We ran HISS on Bi substituting for P in Mg2PN3 (Cmc21) (1 in 8) and found that its computed widest gap near the Fermi level is 4.115 eV and its computed gap between filled and empty levels is 4.115 eV. When undoped Mg2PN3 (Cmc21) is measured, the band gap is 5.3 eV (powder, N K-edge X-ray emission and absorption spectroscopy).
We ran r2SCAN+D3(BJ) on Ba3PbO4 (Amm2) (remark: doubtful: the cell and its end members may not have kept one structure) and found that its energy of mixing from PbO and BaO in the Pbcm structure is -31.97 meV/atom.
We ran DFT (r2SCAN) on Ru<sub>Fe</sub> in tetragonal Mn-Fe-Ni compound Mn<sub>2</sub>FeNi (P4/mmm) (sublattice concentration 1/8) and found that its substitution energy is -0.44 eV.
When Au<sub>Cu</sub> (site 4 of 4) in trigonal Rh-Pt-Cu compound RhPt<sub>4</sub>Cu<sub>7</sub> (P-3m1) (x_Au = 14.3%) is calculated with DFT (r2SCAN), the lattice constant a is 2.718 Å, the lattice constant c is 25.68 Å, the mean distance from the doped site to its 12 nearest neighbours is 2.809 Å and the change in volume per atom is 3.710 %.
We ran HSE12s on orthorhombic Zr<sub>2</sub>CoNi<sub>3</sub>Ge<sub>3</sub> (zirconium cobalt nickel germanide) (Amm2) and found that its computed band gap is 0.00 eV.
We ran DFT-PBEsol on Al substituting for Mg in BaMg2Au4Zn (R-3m) (25% Al) and found that its density of states within about 0.4 eV of the Fermi level is 0.386 states/eV per atom.
When Pb<sub>Fe</sub> in tetragonal iron trifluoride (I4<sub>1</sub>/amd) (sublattice concentration 1/8) is calculated with DFT (r2SCAN) (remark: doubtful: two programs disagree under PBEsol), the mean distance from the doped site to its 6 nearest neighbours is 2.223 Å and the change in volume per atom is 5.709 %.
We ran r2SCAN+rVV10 on the (11-20) surface of ScZrPSe (R3m) (7.3 Å film) and found that its density of states within about 0.2 eV of the Fermi level is 0.574 states/eV per atom.
When MgLa2Cu3Zn4 (P-4m2) is calculated with r2SCAN+SOC, the density of states within about 0.4 eV of the Fermi level is 0.686 states/eV per atom.
When AgAlSTe (Cc) is calculated with DFT (r2SCAN), the mean electron effective mass is 0.18 electron masses.
When rhombohedral YSr<sub>2</sub>SbO<sub>6</sub> (11-20) (R-3) (8.8 Å slab) is calculated with DFT (r2SCAN), the electron affinity is 3.02 eV.
When neutral V<sub>La</sub> (site 4 of 5) in tetragonal La-Y-Al compound La<sub>14</sub>YAl (P4/mmm) (32-atom supercell, elemental reference states) is calculated with DFT-PBEsol, the formation energy is 1.49 eV.
We ran hybrid DFT (HSE06) on In<sub>Al</sub> in double perovskite strontium aluminum tantalate (sublattice concentration 1/4) (remark: doubtful) and found that its computed widest gap near the Fermi level is 5.269 eV.
When Sb<sub>Te</sub> (site 4 of 6) in monoclinic Mg<sub>2</sub>Cd<sub>5</sub>HgTe<sub>8</sub> (magnesium cadmium mercury telluride) (Cm) (x_Sb = 12.5%) is calculated with hybrid DFT (HSE06), the computed widest gap near the Fermi level is 1.354 eV and the computed gap between filled and empty levels is 0.000 eV.
We ran optPBE-vdW on tetragonal Ba<sub>2</sub>NbO<sub>4</sub> (barium niobium oxide) (I4/mmm) (remark: doubtful: it includes the strain energy of another functional's geometry) and found that its formation energy is -3.04 eV per atom.
We ran DFT-PBEsol on Ge<sub>As</sub> in orthorhombic AlIn<sub>3</sub>AsSb<sub>3</sub> (Amm2) (sublattice concentration 1/4) and found that its substitution energy is 0.94 eV.
We ran DFT-PBEsol on rhombohedral Ni-Al compound NiAl<sub>6</sub> (R-3) and found that its volume is 14.8 Å³ per atom.
When rhombohedral RbSmSe<sub>2</sub> (rubidium samarium selenide) (R-3m) is calculated with r2SCAN+SOC (remark: doubtful: the cells may be in different spin or electronic states, so their differences needn't come from the stated change), the largest orbital moment on one atom, in size is 1.071 μB.
When orthorhombic Ti-Ta-Mo compound TiTaMo<sub>4</sub> (Cmmm) is calculated with r2SCAN+SOC, the density of states within about 0.4 eV of the Fermi level is 0.620 states/eV per atom.
We ran HISS on neutral v<sub>Si</sub> (next to 6 Si, 2 Ti, 2 V and 2 Zr) in triclinic ZrTiV<sub>2</sub>Si<sub>8</sub> (zirconium titanium vanadium silicide) (P1) (supercell of 36 atoms) and found that its density of states within about 0.4 eV of the Fermi level is 0.262 states/eV per atom.
When Ni<sub>Pd</sub> (next to 1 Te) in cubic Pd<sub>13</sub>Te<sub>3</sub> (palladium telluride) (Fd-3m) (sublattice concentration 1/26) is calculated with hybrid DFT (HSE06), the density of states within about 0.4 eV of the Fermi level is 0.430 states/eV per atom.
We ran r2SCAN+rVV10 on Cl<sub>Te</sub> in hexagonal Zr<sub>2</sub>N<sub>2</sub>Te (P6<sub>3</sub>/mmc) (sublattice concentration 1/6) and found that its substitution energy is -1.52 eV.
When BaGaGeH (P3m1) is calculated with HISS+SOC, the computed band gap is 1.01 eV.
We ran vdW-DF-C09 on orthorhombic La-Ir-In compound LaIrIn<sub>4</sub> (Pmma) and found that its computed band gap is 0.00 eV.